DFT results

compound; space group; case; theory; remark; maximum local spin moment [μB]; experiment
NiAu; R-3m; neutral Ni vacancy, 32-atom cell; DFT (PBE); -; 0.567; -
EuO; -; slab model of the (110) surface, about 9 Å thick, with Gd for the outermost Eu; hybrid DFT (HSE06); -; 7.069; -
VNbO4(110); I41md, #109; 7.0 Å film; DFT (r2SCAN); -; 1.469; -
NiP2O6(11-20); P-31m, #162; 9.0 Å film; DFT (r2SCAN); not the ground state; 1.720; -
WMo3Se2Te6; P3m1, #156; Sb replacing W, 1 in 4; rVV10; -; 0.096; -
MnTiO3-II; -; -; DFT (r2SCAN); not the ground state; 4.097; ordered moment = 3.9 μB (for Mn, at 2 K, by neutron diffraction)
perovskite YTiO3; Pnma; -; r2SCAN+rVV10; -; 0.661; ordered moment = 0.77 μB (powder, for Ti, low temperature, neutron diffraction)
BiRuAl2O6; R3, #146; -; TPSS; -; 0.765; -
calcite-type InBO3; R-3c, #167; neutral vacancy on the B sublattice, 40-atom cell; DFT (r2SCAN); doubtful; 0.797; -
Eu3Ni4In4; I-43m, #217; -; DFT (PBEsol); -; 6.563; -
Cd5HgSe2Te4; P3m1; Bi substituting for Se (site 2 of 2), 1 in 6; DFT (r2SCAN); -; 0.341; -
VSnO4(100); Cmmm, #65; 13.0 Å film; vdW-DF-C09; -; 1.035; -
MnBi2Te4; R-3m, #166; two-dimensional (2D) nanosheet, 2 layers; vdW-DF-C09; -; 4.434; -
2H-WSe2; -; Sb replacing W, 1 in 8; hybrid DFT (HSE06); -; 0.254; -
CoC2N2S2; C2/m, #12; -; r2SCAN+rVV10; -; 1.983; ordered moment = 3.02 μB (for Co, 1.5 K, neutron powder diffraction)
AlGaN2; P3m1, #156; neutral H interstitial defect, 36-atom cell; DFT (r2SCAN); -; 0.279; -
L12 MnPt3; Pm-3m, #221; neutral H interstitial defect, 32-atom cell; DFT (PBE); doubtful; 3.776; -
Sc4YN5; C2/m, #12; neutral vacancy on the Sc sublattice (site 2 of 2), 50-atom cell; DFT (r2SCAN); -; 0.421; -
layered Li2MnO3; -; -; DFT-LDA; -; 2.273; ordered moment = 2.29 μB (for Mn, roughly, at 10 K, by neutron diffraction, on a single crystal)
HfTiO4; I-4m2; N substituting for O (next to 2 Hf and 1 Ti), 1 in 20; DFT (PBE); doubtful; 0.543; -
CrPSe4; C2/m, #12; two-dimensional (2D) nanosheet, 1 layer; DFT-LDA; -; 3.181; -
W3MoSe4Te4; Cm; neutral Se interstitial, 24-atom cell; HSEsol; -; 0.000; -
EuB6; Pm-3m, #221; -; PBE+D3(BJ)+U; -; 6.683; -
α-Na2IrO3; -; Al replacing Ir, 25% Al; DFT-LDA; -; 0.385; -